{"formula": "10H-zinc monosulfide", "case": "under uniaxial strain of -3% in the [1-100] direction", "expt.": "unstrained ZnS (10-layer polytype, P63mc): volume = 19.76 Å³/atom (diffraction)", "xc": "PET-MAD-S 1.6 (machine-learned potential)", "mean atomic volume [Å³ per atom]": 19.3}
{"formula": "Ni", "sg": "Fm-3m", "expt.": "volume = 10.94 Å³/atom (293 K, diffraction)", "xc": "DFT-PBE", "mean atomic volume [Å³ per atom]": 10.9}
{"formula": "trigonal dilithium hexafluorozirconate", "case": "biaxially strained by -0.5% in the (0001) plane", "xc": "RPBE", "remark": "doubtful", "conduction-band effective mass [m_e]": 4.93}
{"formula": "Sr2HfSnO6", "sg": "No. 123", "case": "relaxed from P4mm", "xc": "DFT-PBEsol", "ρ_calc [g/cm³]": 6.950, "average nearest-neighbor distance ⟨dNN⟩ [Å]": 2.202, "unit cell dimension a [Å]": 4.090, "unit-cell parameter c [Å]": 8.121, "minimum nearest-neighbour distance for Sn [Å]": 2.022}
{"formula": "AlPO4", "sg": "P21", "case": "-3% biaxial strain in the (010) plane", "xc": "DFT (LDA)", "strain energy [meV per atom]": 4.785, "mean in-plane stress σ∥ (positive = tensile) [GPa]": -1.950}
{"formula": "TiV2NbO8", "sg": "No. 65", "case": "biaxially strained by +2.4% in the (100) plane", "xc": "DFT-PBEsol", "density of states N(E) averaged over approximately EF ± 0.4 eV [states/eV per atom]": 0.465, "spin polarization near the Fermi level [%]": 92.76, "largest atomic spin magnetic moment [Bohr magnetons]": 1.078, "strain energy [meV per atom]": 19.44, "mean in-plane stress σ∥ (positive = tensile) [GPa]": 11.90}
{"formula": "CrBN2", "sg": "No. 187", "xc": "WC", "total DOS at the Fermi energy [states/eV per atom]": 0.580, "Fermi velocity averaged over the Fermi surface [10⁵ m/s]": 2.004, "spin polarization near the Fermi level [%]": -76.89, "largest atomic spin magnetic moment [Bohr magnetons]": 0.819}
{"formula": "Zr3TiO8", "sg": "No. 38", "case": "under 12 GPa pressure", "xc": "DFT-PBEsol", "conduction-band effective mass [m_e]": 1.12}